At the optB88-vdW level, orthorhombic In2Cu2Au7 in Immm (remark: doubtful: it includes the strain energy of another functional's geometry) shows a formation energy of 0.0 eV per atom.
At the r²SCAN level, CrV3P4 in Pm (+1% biaxial strain in the (001) plane) shows a density of states within about 0.2 eV of the Fermi level of 0.524 states/eV per atom, an energy relative to the unstrained cell of 2.151 meV/atom and a mean in-plane stress, positive in tension of 2.568 GPa.
At the r²SCAN level, Ti2NbCu6Al3 in P4/mmm (-0.5% biaxial strain in the (001) plane) shows a net magnetic moment of 0.2 μB per atom.
In experiments on Bi2Se3 (Pnma), a = 11.83, b = 4.09, c = 11.62 Å (diffraction, on the paper's own axes). In experiments on Bi2Se3 (rhombohedral, R-3m), the density is 7.66 g/cm³ (293 K). At the r²SCAN level, guanajuatite (dibismuth triselenide) shows a lattice constant a of 12.36 Å, a lattice constant b of 4.136 Å, a lattice constant c of 11.63 Å, a density of 7.321 g/cm³, a mean distance to the nearest neighbour of 2.769 Å and a shortest distance from Se to its first shell of neighbours of 2.714 Å.
At the PET-MAD-S 1.6 (machine-learned potential) level, trigonal Ga3In3P5As in P3m1 shows an elastic constant C44 of 32.94 GPa, a Poisson's ratio (Hill average) of 0.268, a Vickers hardness (empirical estimate) of 5.646 GPa, a longitudinal speed of sound in a polycrystal of 5.044 km/s, a transverse speed of sound in a polycrystal of 2.840 km/s and an elastic Debye temperature of 329.0 K.
At the PBEsol+SOC level, tetragonal Mn2LaGeSi in I4mm shows a net magnetic moment of 0.7 μB per atom.
At the r²SCAN level, tetragonal Zn6NiMn in I4/mmm (under 12 GPa pressure) shows a lattice constant a of 5.220 Å, a lattice constant c of 7.127 Å, a density of 8.650 g/cm³, a mean distance to the nearest neighbour of 2.565 Å, a shortest distance from Zn to its first shell of neighbours of 2.565 Å and a longest distance from Zn to its first shell of neighbours of 2.610 Å.
At the r²SCAN level, BaSrAu3Al4As in Pmm2 shows a volume of 22 Å³ per atom.
At the r²SCAN level, Zr3AlSe in Cmcm shows a theoretical band gap of 0.0 eV.
As measured, GeSe2 (P21/c) has a band gap of 2.74 eV (at an unstated temperature). At the DFT-LDA level, tetragonal germanium(IV) selenide in I-42d (remark: doubtful: it relaxed to a cell whose proportions differ from the given one's by over 8%) shows a theoretical smallest direct gap of 1.566 eV.
In the lab, TeO2 (P41212) shows a volume of 14.70 Å³/atom (diffraction). At the PET-OMat-S (machine-learned potential) level, α-TeO2 in P41212 shows a volume of 16 Å³ per atom.
At the GGA-PBEsol level, tetragonal Mo2Cr5 in I4/mmm shows a density of states within about 0.2 eV of the Fermi level of 0.772 states/eV per atom.
At the r²SCAN level, trigonal RbGeBiI6 in P312 shows a formation energy of -0.9 eV per atom.
According to DFT-LDA, C2Cl4N3P in Cmcm (at 1.5 GPa) has a hole mass (harmonic mean over directions) of 1.196 m_e.
At the MACE-MPA-0 (machine-learned potential) level, monoclinic Ni2CuPtFe in Pm (Pm ordering, 43% unlike pairs) shows a volume of 13 Å³ per atom.
According to r²SCAN, Fe3Co3Pd4 in P3m1 has a net magnetic moment of 1.6 μB per atom.